Simulation summary

formula, symmetry, system, functional, remark, result, observed
orthorhombic magnesium silicon nitride, -, -, DFT-LDA, -, formation energy per atom -1.52 eV per atom, -
half-Heusler TaFeSb, -, -, GW (G0W0 from LDA), -, calculated bandgap 0.78 eV, band gap = 0.53 eV (room-temperature FTIR reflectance)
hexagonal Ti3Ge2Si, #194, -, GGA-PBEsol, -, density of electronic states g(E) within roughly 0.4 eV on either side of the Fermi level 0.371 states/eV per atom, -
NdZnSbO, P4/nmm, -0.75% biaxial strain in the (001) plane, DFT-LDA, -, length of lattice vector a 4.021 Å; cell parameter along the c axis 9.406 Å; ρ 7.585 g/cm^3; average nearest-neighbor distance 2.481 Å; minimum first-shell distance around O 2.291 Å; longest O–X distance (X = first-shell neighbor) 2.291 Å, "unstrained NdZnSbO (ZrCuSiAs type, tetragonal, P4/nmm): a = 4.159, c = 9.454 Å (300 K, X-ray diffraction)"
H3Cu2O3Br, R-3m, -, rSCAN, -, density of electronic states g(E) within roughly 0.4 eV on either side of the Fermi level 0.419 states/eV per atom, -
Al2PAs, Cm, at 6 GPa, GGA-PBEsol, -, length of lattice vector a 12.79 Å; unit-cell edge length b 3.863 Å; cell parameter along the c axis 6.681 Å; ρ 3.267 g/cm^3; average nearest-neighbor distance 2.343 Å; minimum first-shell distance around As 2.394 Å, -
cubic Y2MnFeO6, #225, -, r²SCAN, -, magnetic moment 0.70 μ_B/atom, -
stishovite (SiO2), P42/mnm, -, revPBE, doubtful: it includes the strain energy of another functional's geometry, energy difference ΔE with respect to the P3221 phase 117.3 meV per atom, -
trigonal Ti3Mo3CN5, #156, -, MACE-MPA-0 (machine-learned potential), without LO-TO splitting, top zone-centre optical mode 602 cm^-1, -
tetragonal strontium titanate, #99, biaxially strained by +1.6% in the (001) plane, GGA-PBEsol, -, volume 12.0 A^3/atom, unstrained SrTiO3 (Pm-3m): volume = 11.91 Å³/atom (diffraction)
CdSiN2, R3m, -, GGA-PBE, -, "ρ 5.601 g/cm^3; average nearest-neighbor distance 1.847 Å; length of lattice vector a 3.168 Å; cell parameter along the c axis 17.25 Å; ⟨dNN⟩ (Cd site, 4-fold coordination) 2.198 Å", -
rocksalt hafnium carbide, #225, uniaxial strain ε = +0.5% along [001], PBE+SOC, -, density of electronic states g(E) within roughly 0.2 eV on either side of the Fermi level 0.137 states/eV per atom; energy relative to the unstrained structure 0.438 meV per atom; uniaxial stress (tension positive) 2.288 GPa, -
rhombohedral ordered In0.5Ga0.5Se, #160, biaxially strained by -1% in the (0001) plane, HSE06@PBE, -, calculated bandgap 1.08 eV, -
tetragonal GaSbP2, #115, -, r²SCAN, doubtful: it includes the strain energy of another functional's geometry, formation energy per atom 0.14 eV per atom, -
PdP2, C2/c, -, SevenNet-l3i5 (machine-learned potential), -, volume 17.1 A^3/atom, -
wurtzite mercury telluride, -, -, GGA-PBEsol, doubtful, G_VRH 13.20 GPa; VRH Young's modulus 35.84 GPa; second-order elastic constant C11 60.28 GPa; second-order elastic constant C12 36.76 GPa; second-order elastic constant C13 27.23 GPa; second-order elastic constant C33 73.01 GPa, "HgTe (F-43m): shear modulus = 14.7 GPa, Young's modulus = 39.4 GPa (290 K, Hill average from single-crystal stiffnesses)"